DFT results

| Crystal | Space group | Method | Volume [Å³/atom] | experiment |
|---|---|---|---|---|
| TaNbB2 | P4/mmm | DFT (PBEsol) | 11.9 | - |
| chalcopyrite CuInTe$_{2}$ | - | HSE06 hybrid DFT | 30.6 | volume = 29.33 Å³/atom (diffraction) |
| TiZrTaSe$_{6}$ | R3, #146 | r2SCAN+D3(BJ) | 23.1 | - |
| Hf$_{3}$V$_{2}$S$_{10}$ | C2/m, #12 | r2SCAN+D3(BJ) | 20.5 | - |
| L21 TiRu$_{2}$Si | - | HISS+SOC | 12.9 | - |
| A15 Zr3Au | Pm-3n | OFR2 | 20.5 | volume = 20.64 Å³/atom (diffraction) |
| Co$_{3}$Ni$_{2}$Ag$_{3}$ | Cmmm, #65 | DFT (PBEsol) | 12.8 | - |
| Bi$_{3}$SbP$_{4}$S$_{4}$ | P1, #1 | HSE06+D3 | 27.0 | - |
| BaTe | Pm$\bar{3}$m, #221 | MS-PBEl | 38.8 | BaTe (Fm-3m): volume = 42.62 Å³/atom (diffraction) |
| YNi2In | P63/mmc | r2SCAN meta-GGA | 17.6 | - |
| GaGe$_{2}$Sb | I$\bar{4}$2d, #122 | PET-OMat-S (machine-learned potential) | 27.2 | - |
| MgSc$_{4}$Ag$_{5}$ | P4/mmm, #123 | r2SCAN meta-GGA | 19.6 | - |
| TaNb2W2Mo | Amm2 | r2SCAN+SOC | 16.8 | - |
| Sr$_{2}$HfSnO$_{6}$ | I4/m, #87 | r2SCAN meta-GGA | 13.5 | - |
| AgPd$_{5}$Al | P1, #1 | DFT (PBEsol) | 14.7 | - |
| ScRuCoP$_{2}$ | I$\bar{4}$m2, #119 | MACE-MPA-0 (machine-learned potential) | 13.7 | - |
| PbSnS$_{2}$ | Pmmn, #59 | DFT (PBEsol) | 24.6 | - |
| ZnHg$_{2}$In$_{3}$P$_{3}$S$_{3}$ | Cm, #8 | DFT (PBEsol) | 24.4 | - |
| Ag$_{4}$SnSb | P4/mmm, #123 | r2SCAN meta-GGA | 20.4 | - |
| Ti$_{2}$CrSi$_{2}$ | P4/mbm, #127 | SG4 | 13.8 | - |
| CoNi$_{3}$B$_{4}$ | Cm, #8 | MACE-MPA-0 (machine-learned potential) | 7.9 | - |
| ZnIn$_{2}$Se$_{3}$S | Cm, #8 | DFT (PBEsol) | 25.8 | - |
| Sc3Hf2ZrN6 | C2/m | DFT (PBEsol) | 11.3 | - |
| Ta$_{5}$MoPt$_{10}$ | Immm, #71 | PET-OMAD-S (machine-learned potential) | 15.5 | - |
| CaFePN | P4/nmm, #129 | MACE-MPA-0 (machine-learned potential) | 13.1 | - |
| YPt2Cu2 | I4/mmm | MACE-MPA-0 (machine-learned potential) | 17.6 | - |
| MoPd$_{3}$ | R$\bar{3}$m, #166 | PET-OMat-S (machine-learned potential) | 15.3 | - |
| ordered Hf2In0.25Ga0.25Al0.5N | Imm2 | PET-MAD-S 1.6 (machine-learned potential) | 15.9 | - |
| Zr$_{3}$Ti$_{3}$GaSb$_{2}$ | P$\bar{6}$2m, #189 | r2SCAN meta-GGA | 19.9 | - |
| Zr$_{3}$C$_{2}$N | P$\bar{3}$m1, #164 | MACE-MPA-0 (machine-learned potential) | 12.8 | - |
| Ba$_{4}$SbTe$_{2}$Cl | I4/mmm, #139 | r2SCAN meta-GGA | 42.6 | - |
| AgPbSeF | P4/nmm | DFT (PBEsol) | 19.6 | - |